Calculated properties

Task: estimate the HSE06 hybrid DFT result for AlIr7 in I4/mmm.
Answer: calculated band gap 0.0 eV

Q: What does OFR2 give for Zn7PbSe7Te in P3m1?
A: The calculated band gap is 0.5 eV.

Q: What does HSE06@PBE give for O5Ta2 in Pbam (uniaxially strained by +1% along [100])?
A: The calculated band gap is 4.8 eV.
Experimentally, O5Ta2 (phase not stated) has a band gap of 4.0 eV (n-type).

Q: What does revTPSS give for HTT La2NiO4?
A: The calculated band gap is 0.0 eV.
When it is measured, the band gap is 4.0 eV (K2NiF4 type).

Task: estimate the CAM-B3LYP result for wurtzite-stannite Cu2CdGeS4 in Pmn21 (+0.5% biaxial strain in the (010) plane).
Answer: calculated band gap 4.5 eV
Measurements on unstrained Cu2CdGeS4 (orthorhombic wurtzite-like, Pmn21) find a band gap of 2.05 eV (quoted from earlier experiment).

Task: estimate the GAM result for GeSi5 in R32.
Answer: calculated band gap 0.7 eV

Task: estimate the DFT (PBEsol) result for CuMn2Ni2Pd in I4/mmm (I4/mmm-ordered, unlike-pair fraction 56%).
Answer: calculated band gap 0.0 eV

Q: What does DD-PBE0 give for Cl in Cmce (pressure: 6 GPa)?
A: The calculated band gap is 4.4 eV.

Task: estimate the BLYP result for Au5Cu3 in I4mm.
Answer: calculated band gap 0.0 eV

Q: What does optB88-vdW give for AsHgSb in P3m1?
A: The calculated band gap is 0.0 eV.

Q: What does WC give for AsGaIn4Sb4 in I-4m2?
A: The calculated band gap is 0.0 eV.

Q: What does HSE06+D3 give for dry ice (CO2) (pressure: 0.5 GPa)?
A: The calculated band gap is 8.6 eV.

Q: What does HSE06 hybrid DFT give for Cd3Se5Sn3Te in C2/m (in the Pb3Sn3Se5Te lattice)?
A: The calculated band gap is 0.0 eV.

Q: What does WC give for Co2FeNiPd in P-1 (P-1-ordered, unlike-pair fraction 60%)?
A: The calculated band gap is 0.0 eV.

Q: What does GW (G0W0 from PBE) give for MgPbSSe in P-6m2?
A: The calculated band gap is 1.0 eV.

Task: estimate the r2SCAN meta-GGA result for Ge4Ir in P3121 (-3% biaxial strain parallel to (0001)).
Answer: calculated band gap 0.0 eV